compound, symmetry, observed, method, remark, result
Sr4Zr3TiO12, No. 2, -, hybrid DFT (HSE06), -, high-frequency dielectric constant 4.25; refr. index 2.06; birefringence magnitude 0.014; normal-incidence reflectance below the band gap 0.120; electronic dipole polarizability 33.3 Å³ per formula unit
V5W3O20, P1, -, hybrid DFT (HSE06), -, high-frequency dielectric constant 4.59; refr. index 2.14; birefringence magnitude 0.151; normal-incidence reflectance below the band gap 0.132; electronic dipole polarizability 46.2 Å³ per formula unit
BaPr2ZnO5, No. 140, -, DFT (r2SCAN), -, high-frequency dielectric constant 4.46; vibrational part of the static dielectric constant 20.3; refr. index 2.11; birefringence magnitude 0.026; normal-incidence reflectance below the band gap 0.128; electronic dipole polarizability 17.3 Å³ per formula unit
MgZnGeO4, No. 91, -, hybrid DFT (HSE06), -, high-frequency dielectric constant 3.40; refr. index 1.84; birefringence magnitude 0.001; normal-incidence reflectance below the band gap 0.088; electronic dipole polarizability 7.61 Å³ per formula unit
CaBiCuSe3, No. 11, -, hybrid DFT (HSE06), -, high-frequency dielectric constant 9.04; refr. index 3.01; birefringence magnitude 0.324; normal-incidence reflectance below the band gap 0.251; electronic dipole polarizability 25.7 Å³ per formula unit
gallium vanadate (GaVO4), No. 82, -, hybrid DFT (HSE06), -, high-frequency dielectric constant 2.67; refr. index 1.63; birefringence magnitude 0.015; normal-incidence reflectance below the band gap 0.058; electronic dipole polarizability 9.97 Å³ per formula unit
barium tetraborate (BaB4O7), No. 62, "BaB4O7 (P21/c): refractive index 1.594 (powder, at 589 nm, least principal value, grain immersion in white light)", hybrid DFT (HSE06), -, high-frequency dielectric constant 3.08; refr. index 1.76; birefringence magnitude 0.005; normal-incidence reflectance below the band gap 0.075; electronic dipole polarizability 10.4 Å³ per formula unit
NbV3O10, No. 115, -, r²SCAN and r²SCAN+rVV10, has imaginary modes, high-frequency dielectric constant 5.28; refr. index 2.30; birefringence magnitude 0.631; normal-incidence reflectance below the band gap 0.155; electronic dipole polarizability 25.2 Å³ per formula unit; max. polar LO freq. 1041 cm^-1
MnSb2N4H8S4, No. 15, -, r²SCAN+rVV10 and PBEsol+U, -, high-frequency dielectric constant 5.89; vibrational part of the static dielectric constant 4.68; refr. index 2.43; birefringence magnitude 0.299; normal-incidence reflectance below the band gap 0.173; electronic dipole polarizability 36.8 Å³ per formula unit
CaLaGa3S7, No. 4, -, hybrid DFT (HSE06), -, high-frequency dielectric constant 5.02; refr. index 2.24; birefringence magnitude 0.053; normal-incidence reflectance below the band gap 0.147; electronic dipole polarizability 39.3 Å³ per formula unit
RbLuSe2, R-3m, -, r²SCAN and r²SCAN+rVV10, -, high-frequency dielectric constant 5.05; vibrational part of the static dielectric constant 5.81; refr. index 2.25; birefringence magnitude 0.260; normal-incidence reflectance below the band gap 0.148; electronic dipole polarizability 15.8 Å³ per formula unit
In3GaO6, No. 148, -, DFT (r2SCAN), -, high-frequency dielectric constant 4.23; vibrational part of the static dielectric constant 7.12; refr. index 2.06; birefringence magnitude 0.030; normal-incidence reflectance below the band gap 0.120; electronic dipole polarizability 15.1 Å³ per formula unit
marcasite iron ditelluride, -, -, DFT (r2SCAN), -, high-frequency dielectric constant 20.0; vibrational part of the static dielectric constant 6.91; refr. index 4.47; birefringence magnitude 0.597; normal-incidence reflectance below the band gap 0.403; electronic dipole polarizability 13.1 Å³ per formula unit
PrEr3S6, No. 11, -, hybrid DFT (HSE06), -, high-frequency dielectric constant 6.04; refr. index 2.46; birefringence magnitude 0.036; normal-incidence reflectance below the band gap 0.178; electronic dipole polarizability 34.9 Å³ per formula unit
arsenic triselenide (As2Se3), No. 2, "As2Se3 (amorphous): refractive index 2.83 (at 1550 nm, annealed glass); As2Se3 (phase not stated): electronic permittivity 10.5 (along a, 300 K)", r²SCAN and r²SCAN+rVV10, -, high-frequency dielectric constant 7.61; vibrational part of the static dielectric constant 1.45; refr. index 2.76; birefringence magnitude 0.360; normal-incidence reflectance below the band gap 0.219; electronic dipole polarizability 22.8 Å³ per formula unit
strontium borophosphate (SrBPO5), No. 152, -, DFT (r2SCAN), -, high-frequency dielectric constant 2.72; vibrational part of the static dielectric constant 5.35; refr. index 1.65; birefringence magnitude 0.019; normal-incidence reflectance below the band gap 0.060; electronic dipole polarizability 8.07 Å³ per formula unit
AgTeO2(NO3), No. 60, -, DFT (r2SCAN), -, high-frequency dielectric constant 4.03; vibrational part of the static dielectric constant 9.78; refr. index 2.01; birefringence magnitude 0.111; normal-incidence reflectance below the band gap 0.112; electronic dipole polarizability 12.6 Å³ per formula unit
Sm3NiAlS7, No. 173, -, hybrid DFT (HSE06), -, high-frequency dielectric constant 6.38; refr. index 2.53; birefringence magnitude 0.027; normal-incidence reflectance below the band gap 0.187; electronic dipole polarizability 38.9 Å³ per formula unit